Calculated properties

r2SCAN run on Mg2GaBiO6 (#146) (remark: without LO-TO splitting) finished: highest phonon wavenumber at q = 0 (without LO–TO splitting) = 641 cm⁻¹
PBEsol run on Pd4Ge (Cmmm) (remark: without LO-TO splitting) finished: highest phonon wavenumber at q = 0 (without LO–TO splitting) = 249 cm⁻¹
GFN1-xTB (tight binding) run on Cu2HgCl3I (P1) finished: Debye temperature from elastic wave velocities = 145.6 K
HSE06 run on Ca3SiO (#74), -2.4% uniaxial strain along [010] finished: calculated band gap = 0.38 eV [observed: unstrained Ca3SiO (Imma): band gap 0.87 eV (powder, diffuse reflectance)]